Formula & Space group & System & Theory & Remark & Result & expt. \\
\hline
SnTiPb$_2$O$_6$ & #25 & (100) in-plane biaxial strain of -1.5% & GGA-PBE & - & atomic volume 13.6 Å³ per atom & - \\
ZnSnSi$_2$O$_6$ & #15 & (100) in-plane biaxial strain of +1.5% & r²SCAN & - & maximum first-shell Si–neighbour separation r$_{max}$ 1.647 Å; lattice strain perpendicular to the (100) planes -1.002 % & - \\
Nb$_2$ZrC$_3$ & #164 & - & GGA-PBEsol & - & ρ$_0$ × λ (∥ c) 11.28 10⁻¹⁶ Ω m² & - \\
AlBAs$_2$ & #160 & - & HSEsol & - & calculated bandgap energy 1.02 eV & - \\
HfZrS2Se2 & C2 & - & GGA-PBEsol & without LO-TO splitting & highest Γ-point phonon frequency 376 cm⁻¹ & - \\
GaCu$_2$Ag & #216 & - & PET-OMat-S (machine-learned potential) & - & c$_{11}$ 105.4 GPa; c$_{12}$ 107.1 GPa; c$_{44}$ 54.11 GPa & - \\
CuMgAlAs2 & Pmmm & - & SevenNet-l3i5 (machine-learned potential) & - & atomic volume 22.4 Å³ per atom & - \\
molybdenum trisulphide & - & atomically thin sheet, uniaxial strain ε$_{xx}$ = +1.5%, x ∥ shortest lattice vector & HSE06 & doubtful: the cells may differ in a second way, such as a distortion that only some of them made, so their differences needn't come from the stated change & CBM depth below vacuum 5.16 eV & - \\
Pb$_3$AgLa$_5$ & #193 & (10-10) in-plane biaxial strain of +1.6% & PBE+D3(BJ) & - & calculated bandgap energy 0.00 eV & - \\
B2NP & P-6m2 & at 3 GPa & GFN1-xTB (tight binding) & doubtful: it relaxed to a cell whose proportions differ from the given one's by over 8% & calculated direct band gap 0.614 eV & - \\
Pb$_3$Na & #123 & (110) in-plane biaxial strain of -1.5% & LDA & - & atomic volume 26.5 Å³ per atom & unstrained Pb3Na (Pm-3m): volume 28.93 Å³/atom (diffraction) \\
AlYSc$_3$N$_5$ & #160 & - & r²SCAN+rVV10 & - & m$_e$* 0.28 m₀ & - \\